Simulation summary

[DFT (PBEsol)] LaZnIn₂ (P4/mmm): Debye temperature from elastic constants = 257.7 K
[DFT (PBEsol)] TiTaN₂ (Pmmn): Debye temperature from elastic constants = 628.4 K
[DFT (PBEsol)] SnSi₇C₈ (P4̄m2): Debye temperature from elastic constants = 962.2 K
[DFT (PBEsol)] NiMgGa (Amm2): Debye temperature from elastic constants = 375.6 K
[PET-MAD-S 1.6 (machine-learned potential)] Ga₂B₃As₃Sb₂ (Imm2): Debye temperature from elastic constants = 419.8 K
[DFT (PBEsol)] Ti₃VCN (Imm2): Debye temperature from elastic constants = 674.0 K
[DFT (PBEsol)] CsRbLi₄F₆ (Cmmm): Debye temperature from elastic constants = 325.4 K
[DFT (PBEsol)] MoSSe (Pnma): Debye temperature from elastic constants = 423.6 K
[DFT (PBEsol)] Tl₂PbBr₂I₂ (C2/m): Debye temperature from elastic constants = 96.28 K
[DFT (PBEsol)] CrFeCoGe (F4̄3m) (remark: doubtful): Debye temperature from elastic constants = 467.4 K
[DFT-LDA] AgBaAs (P6̄m2): Debye temperature from elastic constants = 246.3 K
[SG4] BaCa₃Se₄ (P4/mmm): Debye temperature from elastic constants = 283.1 K
[vdW-DF3-opt1] Sc₂PbHfO₆ (R3): Debye temperature from elastic constants = 417.3 K
[DFT (PBEsol)] Co₂SbAsSe₂ (P2₁): Debye temperature from elastic constants = 438.4 K
[r2SCAN meta-GGA] Hf6Nb2VIn3 (Cmmm) (remark: doubtful): Debye temperature from elastic constants = 255.1 K
[r2SCAN meta-GGA] LiNbO3-type MgTiO3 (R3c): Debye temperature from elastic constants = 746.3 K; vs measured: MgTiO3 (R-3): Debye temperature 687 K (from elastic constants, from the density and sound velocities measured by Liebermann)
[DFT (PBEsol)] Ti₃WAl₄ (C2): Debye temperature from elastic constants = 382.6 K
[N12] CsB2NbO6 (R-3m): Debye temperature from elastic constants = 383.0 K
[PET-MAD-S 1.6 (machine-learned potential)] In4AlSb5 (Imm2): Debye temperature from elastic constants = 206.3 K
[r2SCAN meta-GGA] CuAl3P2Se2 (P-4m2): Debye temperature from elastic constants = 394.3 K
[DFT (PBEsol)] In₂Ga₄AsP₃Sb₂ (C2): Debye temperature from elastic constants = 287.6 K
[DFT (PBEsol)] MgLu₂Ag (Fm3̄m): Debye temperature from elastic constants = 200.7 K
[DFT (PBEsol)] Sr3Mg3N2Sb2 (Fmmm): Debye temperature from elastic constants = 376.8 K
[DFT (PBEsol)] MgTi₂W (P4/mmm): Debye temperature from elastic constants = 333.8 K